Task: estimate the HISS result for Cd3NbAu4 in P4/mmm (on the lattice of Mg3NbAu4).
Answer: electronic density of states near the Fermi level (within about 0.2 eV) 0.342 states/eV per atom

Q: What does DFT (PBEsol) give for GaIr4Ca2Si3 in P-4m2?
A: The K0 is 162 GPa.

Q: What does HSE06 hybrid DFT give for RhCu3Nb4 in Pmmm?
A: The formation energy from the elements is -0.05 eV per atom.

Task: estimate the r2SCAN+SOC result for BiZnNaSb in I4/mmm (remark: doubtful: it includes the strain energy of another functional's geometry).
Answer: formation energy from the elements -0.20 eV per atom

Q: What does rSCAN give for MnCu2SiS3Se in Cm?
A: The largest atomic spin magnetic moment is 4.364 μ_B.

Q: What does HSE06+BSE give for PbSrSbBr in R3m?
A: The optical transition energy (median) is 3.242 eV.

Task: estimate the SevenNet-0 (machine-learned potential) result for Nb4Ta3 in R3m.
Answer: c44 19.28 GPa, νH 0.475, polycrystalline P-wave velocity 4.058 km/s, aggregate shear-wave velocity VS 0.877 km/s and θD from the mean sound velocity 113.2 K

Q: What does DFT (PBEsol) give for Al5ZnHf6 in Cmmm?
A: The formation energy from the elements is -0.33 eV per atom.

In the lab, Fe2Zr (Fd-3m) shows a saturation moment per atom of 1.04 μB (cubic Laves, polycrystal, 4.2 K, saturation magnetization).
Task: estimate the BLYP result for C15 Fe2Zr.
Answer: net spin moment 1.06 Bohr magnetons per atom

Q: What does MACE-MPA-0 (machine-learned potential) give for MoCrW2 in P4/mmm?
A: The G_VRH is 138.7 GPa, the Hill Young's modulus EH is 367.9 GPa, the c11 is 541.0 GPa, the c12 is 290.8 GPa, the c13 is 236.0 GPa and the c33 is 562.8 GPa.

Task: estimate the HSE06 hybrid DFT result for BiTi2Sb3 in Fmm2 (remark: doubtful: it includes the strain energy of another functional's geometry).
Answer: formation energy from the elements -0.39 eV per atom

Q: What does DFT (PBEsol) give for HgAu2SiS2Se2 in Fmm2?
A: The calculated band gap is 0.00 eV.

Task: estimate the WC result for PtRhScLi in F-43m.
Answer: mean atomic volume 14.7 A^3/atom

Q: What does MACE-MPA-0 (machine-learned potential) give for TcRb2CsO4 in I-42m (remark: without LO-TO splitting)?
A: The maximum zone-center phonon frequency (no LO-TO splitting) is 726 cm⁻¹.

Q: What does PBEsol+SOC give for CuYbGe in P63/mmc?
A: The electronic density of states near the Fermi level (within about 0.2 eV) is 0.461 states/eV per atom.

Q: What does HSE06 hybrid DFT give for Ni2LaGe in Cmcm (+1.6% biaxial strain in the (001) plane)?
A: The calculated band gap is 0.00 eV.

Experiment gives ZnCu2GeS2Se2 (alloy, I-4) a band gap of 1.69 eV (film, external quantum efficiency edge).
Task: estimate the DFT-LDA result for ZnCu2GeS2Se2 in Fmm2.
Answer: calculated band gap 0.00 eV

Task: estimate the SevenNet-0 (machine-learned potential) result for InMn2CuS4 in I-42m.
Answer: K0 56 GPa

Task: estimate the r2SCAN+D3(BJ) result for Mo3NbSe6Te2 in P3m1 (at 6 GPa).
Answer: electronic density of states near the Fermi level (within about 0.4 eV) 0.281 states/eV per atom

Task: estimate the r2SCAN meta-GGA result for Ga2In2P3As in Pm (+1.5% biaxial strain in the (001) plane, other dimensions held).
Answer: electron band mass 0.07 m_e

Q: What does r2SCAN meta-GGA give for PbZrMg2O6 in R3 (+1% biaxial strain in the (0001) plane)?
A: The E_strain is 2.165 meV/atom and the half-trace of the in-plane stress tensor (compression negative) is 3.179 GPa.

Task: estimate the r2SCAN meta-GGA result for GaIn4As3Sb2 in Imm2.
Answer: lattice parameter a 3.974 Å, lattice parameter b 5.839 Å, unit cell dimension c 20.98 Å, density 6.805 g/cm^3 and mean nearest-neighbour distance 2.793 Å

Task: estimate the PET-MAD-S 1.6 (machine-learned potential) result for Cu3Pt4 in R3 (-1% uniaxial strain along [1-100]).
Answer: E_strain 0.684 meV/atom and uniaxial tensile stress (negative in compression) -1.557 GPa

Task: estimate the PET-OMat-S (machine-learned potential) result for MgCoNi2B in P4/mmm.
Answer: mean atomic volume 11.3 A^3/atom

Q: What does HSE06 hybrid DFT give for TaRuCoPt in Pmmm?
A: The electronic density of states near the Fermi level (within about 0.2 eV) is 0.240 states/eV per atom and the avg. Fermi velocity vF is 6.878 10⁵ m/s.

Task: estimate the r2SCAN meta-GGA result for GaIn3PAs3 in Cm (+2% biaxial strain in the (001) plane).
Answer: largest P–ligand distance in the first coordination shell 2.610 Å and out-of-plane strain normal to (001) -1.668 %

Task: estimate the r2SCAN meta-GGA result for Sn6CuAu3Ni2 in P-31m (+1% biaxial strain in the (0001) plane, other dimensions held).
Answer: mean nearest-neighbour distance 2.658 Å, shortest Au–X distance (X in the first shell) 2.659 Å and largest Au–ligand distance in the first coordination shell 2.897 Å

Q: What does PET-MAD-S 1.6+D3(BJ) (machine-learned potential) give for Zr2SnSSe5 in Cm (+1.6% biaxial strain in the (001) plane)?
A: The E_strain is 3.213 meV/atom and the half-trace of the in-plane stress tensor (compression negative) is 1.362 GPa.

Q: What does PET-OMAD-S (machine-learned potential) give for Ge3Si4C3 in R3m (+1.5% uniaxial strain along [11-20])?
A: The E_strain is 1.431 meV/atom and the uniaxial tensile stress (negative in compression) is 2.199 GPa.

Task: estimate the MS-B86bl result for AuSrO2 in C2/m (-1.5% uniaxial strain along [010]) (remark: doubtful).
Answer: orientationally averaged effective hole mass (harmonic average) 1.513 m_e

Experiment gives FeSrO3 (Pm-3m) a saturation moment per atom of 0.7 μB (in a saturating field, 4 K, pulsed-field magnetization along [111]).
Q: What does DFT (PBEsol) give for cubic perovskite FeSrO3?
A: The net spin moment is 0.69 Bohr magnetons per atom.

Task: estimate the HSE06 hybrid DFT result for Ti4MoGeSi2 in Imm2 (+2.4% biaxial strain in the (001) plane, other dimensions held).
Answer: calculated band gap 0.00 eV